DFT results

| Formula | Symmetry | System | lab value | Functional | Result |
|---|---|---|---|---|---|
| Pt3 Sc2 Si2 | Pbam | - | - | r2SCAN | ratio of the second-largest to the largest principal plasma energy 0.82; fraction of incident solar radiation absorbed by a flat surface 51 %; light transmittance τv of a layer of thickness 10 nm under daylight illumination 19 %; Q_LSP (−ε′/ε″) at 633 nm 0.00; reflectance at 633 nm 52 %; difference in %R between polarizations (λ = 633 nm) 12 points |
| ordered ZnTe0.75S0.25 | R3m | - | - | r2SCAN | incompressibility 54 GPa |
| Co3 Ga2 Mn3 | Pmmm | - | - | r2SCAN | incompressibility 103 GPa |
| SmCuS2 | P21/c | - | - | r2SCAN+rVV10 | formation energy -1.64 eV/atom |
| ordered Mg0.5Hg0.5Te | R3m | start: HSE06 | - | G₀W₀@HSE06 | min. Eg^dir (G0W0, HSE06 start) 1.29 eV; minimum direct gap minus fundamental gap (G0W0 on HSE06) 0.00 eV |
| C4 Ta3 Zr1 | Cmmm | spin-orbit: if heavy | - | the Boltzmann equation for a metal (on r2SCAN's electron-phonon coupling, with PBEsol's spin-orbit correction) | resistivity due to electron-phonon scattering at 300 K 22.90 uOhm cm; r2SCAN electron-phonon resistivity at 300 K in the lowest-resistivity direction, including any SOC correction 22.39 uOhm cm; ratio of worst-direction to best-direction resistivity in r2SCAN, after any SOC correction 1.05; electron MFP at 300 K (r²SCAN, incl. SOC correction if any) 4.4 nm; Drude relaxation time at 300 K (r2SCAN, with any spin-orbit correction) 5.0 fs; r2SCAN resistivity of a square wire of width 8 nm at 300 K, including any spin-orbit correction 27.2 uOhm cm |
| Nb1 Se2 Sn1 | P-6m2 | - | - | r2SCAN+rVV10 | calculated band gap 0.00 eV |
| XA-type Fe2CoSi | - | - | saturation moment per atom 1.22 μB (polycrystal, 5 K, SQUID magnetometry at 5 T) | r2SCAN | net magnetization 1.31 μB/atom |
| Mg1 N5 Zr4 | I4/m | - | - | r2SCAN | smallest eigenvalue of the plasma frequency tensor 4.96 eV; ratio of the second-largest to the largest principal plasma energy 0.68; fraction of incident solar radiation absorbed by a flat surface 34 %; light transmittance τv of a layer of thickness 10 nm under daylight illumination 68 %; Q_LSP (−ε′/ε″) at 633 nm 1.91; reflectance at 633 nm 78 % |
| SrHf3N4 | R-3m | - | - | r2SCAN, for the best-conducting or the mean polarisation | lowest plasmon energy for the most conductive or the average polarisation 2.35 eV |
| Co5 Mg1 Ti4 | R-3m | (10-14) face | - | r2SCAN | surface energy σ 2.50 J/m² |
| AgGaO2 | Pna21 | - | - | HSE06, with r2SCAN's spin-orbit correction | calculated energy gap of the photodiode's absorbing layer 1.78 eV |
| CsCl-type ScCd | - | - | - | phonons alone in r2SCAN, at 300 K | electronic mean free path ℓ at T = 300 K calculated with r²SCAN 6.7 nm |
| Be2 Cd1 Se3 | Cc | - | - | derived from AMSET without the carriers' screening of phonons (r2SCAN's bands fitted to HSE06's, with spin-orbit coupling), and from the phonons' Boltzmann equation (r2SCAN) | maximum p-type thermoelectric figure of merit at 900 K (κL scaled from 300 K) 0.286 |
| O5 Pb1 Ti2 | Pmmn | - | - | r2SCAN | lattice thermal conductivity κa at 300 K from r2SCAN BTE calculations 3.97 W/(m K); lattice thermal conductivity along the b axis at 300 K (BTE, r2SCAN) 2.98 W/(m K); lattice thermal conductivity κL in the c direction at 300 K from the phonon BTE with the r2SCAN functional 1.37 W/(m K); r2SCAN BTE mean free path Λ50 at 50% thermal conductivity accumulation at 300 K 2.9 nm; r2SCAN-BTE orientationally averaged lattice thermal conductivity at 300 K in the isotopically pure limit 2.79 W/(m K); 4-phonon to total scattering rate ratio for heat-carrying modes (phonon BTE, r2SCAN, 300 K) 17.2 % |
| Fe2 Hf1 Si2 | Pbcm | (100) face | - | r2SCAN | work function Φ 5.17 eV |
| Co1 Mo1 O6 Te1 | P2_12_12 | - | - | Boltzmann equation in r2SCAN+U+rVV10 | wave-like tunneling fraction of the lattice thermal conductivity at 300 K from the Boltzmann transport equation with r2SCAN+U 16.00 %; mean relative phonon linewidth at 300 K (dispersion-corrected r2SCAN+U) 3.0 % |
| Ca3AlSb3 | Pnma | - | - | r2SCAN | V/N 29.7 Å³ per atom |
| C16 Zr2Ni | - | - | volume 18.47 Å³/atom (diffraction) | r2SCAN | V/N 18.3 Å³ per atom |
| Ba2 Sb2 Zn1 | Ibam | - | - | HSE06 | calculated direct band gap 1.01 eV; ρ 5.37 g cm⁻³; E_hull (compound itself excluded from the hull) -66 meV per atom |
| rhombohedral Sb2Te3 | R-3m | - | density 6.505 g/cm³ (trigonal), cohesive energy 2.53 eV per atom (heats of formation) | r2SCAN+rVV10 | ρ 6.33 g cm⁻³; cohesive energy (E_coh) 2.75 eV/atom |
| Ag2 Fe1 I4 | I-42m | - | - | r2SCANh | net magnetization 0.00 μB/atom |
| ordered VW0.5Mo0.5 | F-43m | - | - | r2SCAN | formation energy -0.09 eV/atom |
| Co1 K5 O2 Se1 | P4/mmm | - | - | HSE06 | Δn at 193 nm (HSE06 bands) 0.378; refractive index n at 193 nm from the HSE06 band structure 1.72 |